Computed values

## Cd₂SeTe in #160, (112̄0) surface, 8.9 Å film
HSE06@PBE results
calculated band gap: 2.07 eV

## GaS in R3m
MS2 results
calculated band gap: 1.72 eV
measured: GaS (3-layer polytype, R3m): band gap 2.53 eV (nanostructure, optical)

## Ti₃ZrO₈ in #8
revPBE results
calculated band gap: 2.37 eV

## Cu2MnSiS4 in Pmn21
DFT (LDA) results
calculated band gap: 0.56 eV

## MnCo in P-6m2
DFT-r2SCAN results
calculated band gap: 0.00 eV

## Sn₂SSe₃ in #6, atomically thin sheet, 2 layers
PBE+D3(BJ) results
calculated band gap: 0.68 eV

## Sn₂GeSi₃N₈ in #160
PBEsol+SOC results
calculated band gap: 1.46 eV

## Mg₂Ag₃LiC₄O₁₂ in #1
r²SCAN+rVV10 results
calculated band gap: 2.25 eV

## Re₂Nb₂TaSc in #44
RPBE results
calculated band gap: 0.00 eV

## VTiS₂ in #26, (010) surface, 11.6 Å film
DFT-PBEsol results
calculated band gap: 0.00 eV

## InAlO3 in C2/m, (100) surface, 6.4 Å film
DFT (LDA) results
calculated band gap: 2.35 eV

## Sn₅MgO₆ in #25, atomically thin sheet, 2 layers
rVV10 results
calculated band gap: 1.30 eV

## ZrHf₂S₄TeSe in #8
GW (G₀W₀@PBEsol) results
calculated band gap: 0.97 eV

## Ta₂ZrC₃ in #59, (010) surface, 9.1 Å film
DFT-r2SCAN results
calculated band gap: 0.00 eV

## magnesium monoxide, (110)-oriented film, about 7 Å thick
DFT-PBE results
calculated band gap: 1.93 eV

## NiPd in #59, (001) surface, 16.2 Å film
DFT-PBE results
calculated band gap: 0.00 eV

## Bi₃Fe₄Ta₄Sb in #215
DFT-r2SCAN results
calculated band gap: 1.12 eV

## platinum, (001) surface, 6.0 Å film
rVV10 results
calculated band gap: 0.00 eV
measured: bulk Pt (Fm-3m): band gap 0 eV (a metal, no gap)

## ZnCdTe₂ in #160, (112̄0) surface, 4.5 Å film
PBE0@PBE results
calculated band gap: 3.55 eV

## AlGa₃P₂As₂ in #8, (010) surface, 7.9 Å film
HSE06@PBE results
calculated band gap: 1.78 eV

## PtTi, (100)-oriented film, about 9 Å thick, with Au for the outermost Pt
DFT-PBE results
calculated band gap: 0.00 eV

## Al₂Ti₄CN in #164, (112̄0) surface, 7.6 Å film
DFT (LDA) results
calculated band gap: 0.00 eV

## alpha-quartz germanium(IV) oxide in #152
PBE0@PBE results
calculated band gap: 6.07 eV
measured: band gap 6.6 eV (hexagonal, quartz type)

## Pb4SnS2Te3 in R-3m, (11-20) surface, 6.6 Å film
DFT-PBEsol results
calculated band gap: 0.00 eV